DFT results

Calculations on a nanosheet of Ga6 S2 Se1 Te3 with PBEsol (remark: doubtful) yield an electron affinity of 3.86 eV.

Calculations on a sheet of BaSnF4 (P4/nmm) (2 layers) with PBEsol+D3(BJ) yield an electron affinity of 2.27 eV.

With SevenNet-l3i5 (machine-learned potential), we obtain for the (100) surface plane of Al1 In2 N3 (Cmc2₁) (5.1 Å film) a surface energy of 1.33 J/m2.

Calculations on the (100) surface plane of La1 O4 Ta1 (I4̄m2) (4.0 Å film) with PBEsol yield an ionization energy of 6.62 eV.

Calculations on a Si_B center (site 3 of 3) in Al1 B1 P2 (P3m1) (1 in 9) with PBE (remark: doubtful) yield a net spin moment of the cell of 0.365 μB and a largest spin moment on one atom of 0.031 μB.

Calculations on a nanosheet of Mo1 O6 W1 (Pmn2₁) (2 layers) with HSE06@PBE yield a theoretical band gap of 2.76 eV.

Calculations on Al6 Nb1 Ti1 (Cmmm) with PBEsol yield a lattice constant a of 5.401 Å, a lattice constant b of 8.573 Å and a lattice constant c of 5.399 Å.

With PBE+D3(BJ), we obtain for Br2 Cl1 Cs1 Ge1 (Cm) a volume of 33.2 Å³/atom.

Calculations on the (001) surface of rock-salt GeC (Fm-3m) (8.7 Å film) with LDA (remark: doubtful) yield a density of states within about 0.2 eV of the Fermi level of 0.427 states/eV per atom.

Calculations on the (100) surface plane of Cu2 Zn1 (I4/mmm) (5.3 Å film) with PBE yield a work function of 4.32 eV.

With LDA, we obtain for the (10-10) surface of MgZnSe2 (P63mc) (7.2 Å film) a theoretical smallest direct gap of 1.528 eV.

With SCAN, we obtain for Al6VGaO12 (R3) a largest spin moment on one atom of 1.822 μB.

Calculations on the (11-20) surface of MgCdTe2 (P3m1) (7.0 Å film) with PBE yield an ionization energy of 5.63 eV.

With vdW-DF-cx, we obtain for a nanosheet of α-SnS (Pnma) (2 layers) a theoretical band gap of 1.08 eV. In the lab, SnS (orthorhombic monolayer, Pnma) shows an optical gap of 1.4 eV (monolayer, UV-visible absorption).

With PBEsol, we obtain for Se1 Sr4 Te3 (Pm3̄m) a static dielectric constant of 13.3.

Calculations on As1 In6 Sb5 (P3m1) with PBEsol yield an elastic constant C33 of 81.01 GPa, an elastic constant C44 of 18.46 GPa, a Poisson's ratio (Hill average) of 0.296 and a Vickers hardness (empirical estimate) of 3.140 GPa.

With MACE-MPA-0+D3(BJ) (machine-learned potential), we obtain for Mo3S4Te2 (Cm) a formation energy of -0.71 eV/atom.

Calculations on the (100) surface of rutile VO2 (P42/mnm) (11.3 Å film) with PBE yield a density of states within about 0.2 eV of the Fermi level of 0.453 states/eV per atom, a spin polarisation near the Fermi level of 99.33 % and a largest spin moment on one atom of 1.289 μB.

With vdW-DF-cx, we obtain for a Si_Ga center (next to 1 In and 3 Se) in Ga2 In2 Se3 Te1 (P3m1) (1 in 8) (remark: doubtful) a net spin moment of the cell of 0.333 μB and a largest spin moment on one atom of 0.062 μB.

Calculations on a neutral Co_Ni center in Co1 Ni1 Si4 (R3̄m) (24-atom cell) with LDA yield a mean outward shift of the defect site's first shell of neighbours of -0.027 Å and a largest shift of a host atom of 0.028 Å.

With PBEsol, we obtain for Al1 As1 Ga4 P4 (R3m) a formation energy of -0.41 eV/atom.

With PET-OMat-S (machine-learned potential), we obtain for Tl4SeS3 (Fmm2) a highest zone-centre vibration of the computed cell of 269.4 cm⁻¹ and an energy of mixing from TlSe and TlS in the I4/mcm structure of 2.548 meV/atom.

With PBEsol, we obtain for a neutral Va_Au center in Ag3 Au3 Sn2 (P6̄m2) (24-atom cell, from the pure elements) (remark: doubtful) a formation energy of 0.24 eV.

Calculations on a neutral Ru-on-Mo antisite in Mo2RuCo (P4/mmm) (32-atom cell) with PBEsol yield a density of states within about 0.4 eV of the Fermi level of 0.927 states/eV per atom.

With WC, we obtain for the (010) surface plane of Bi1 Ge2 Sb1 Te5 (Cm) (9.1 Å film) an ionization energy of 4.52 eV.

With rev-vdW-DF2, we obtain for a neutral Seᵢ center in Ga3 In1 Se4 (P3m1) (32-atom cell, from the pure elements) (remark: doubtful: it includes the strain energy of another functional's geometry) a formation energy of 0.60 eV.

Calculations on a Cu_Co center in Co1 Fe6 Mn1 (P4/mmm) (1 in 4) with PBE yield a substitution energy of 0.71 eV.

With PBEsol+D3(BJ)+SOC, we obtain for a nanosheet of 1T-SnSe₂ (2 layers) a theoretical band gap of 0.58 eV. As measured, SnSe2 (P-3m1) has a band gap of 1.0 eV (n-type).

With revTPSS, we obtain for Al1 B1 In2 O6 (R32) a mean electron effective mass of 0.31 m_e.

Calculations on the (112̄0) surface plane of B1 Ga1 Sb2 (R3m) (8.0 Å film) with PBEsol+D3(BJ) yield an electron affinity of 4.40 eV.

Calculations on the (110) surface plane of Mo1 Si6 W2 (C2/m) (8.5 Å film) with PBE yield a surface energy of 2.33 J/m2.

With r2SCAN, we obtain for the (0001) surface plane of Na3As-type Rb₃As (10.9 Å film) an electron affinity of 1.64 eV.